Simulation summary

Calculations on monoclinic Si2SO3 (space group C2) with r2SCAN+D3(BJ)-ATM yield a mean atomic volume of 16 Å³ per atom.

With r2SCAN+SOC, we obtain for CaMg2Cu3 (space group P4/mmm) a mean atomic volume of 17 Å³ per atom.

Calculations on tetragonal V3Cu2 (space group I4/mmm) (under 9 GPa pressure) with LDA yield a mean atomic volume of 12 Å³ per atom.

Calculations on η-Ti3N2 (space group R-3m) with SOGGA yield a mean atomic volume of 11 Å³ per atom.

Calculations on tetragonal Sr4PbS5 (space group I4/mmm) with WC yield a mean atomic volume of 27 Å³ per atom.

Calculations on Ba2AuCu (space group R3m) (-2.4% uniaxial strain along [1-100]) with r²SCAN yield a mean atomic volume of 38 Å³ per atom.

With PBEsol, we obtain for tetragonal Ru4NiPd3Si4 (space group I-42m) a mean atomic volume of 13 Å³ per atom.

Calculations on AgAlSe2 (space group P-4m2) with HSE06 yield a mean atomic volume of 25 Å³ per atom. When AgAlSe2 (I-42d) is measured, the volume is 23.83 Å³/atom (diffraction).

Calculations on TeSe2 (space group C2/m) (+1% uniaxial strain along [001]) with r2SCAN+D4 yield a mean atomic volume of 28 Å³ per atom.

With PBEsol, we obtain for B4PAsSb2 (space group Pmm2) (at 12 GPa) a mean atomic volume of 14 Å³ per atom.

With r²SCAN, we obtain for tetragonal Pt3RhCu2Al6 (space group I4mm) a mean atomic volume of 14 Å³ per atom.

Calculations on tetragonal Li2InGaSe4 (space group I-4) (under 8 GPa pressure) with PET-MAD-S 1.6 (machine-learned potential) yield a mean atomic volume of 21 Å³ per atom.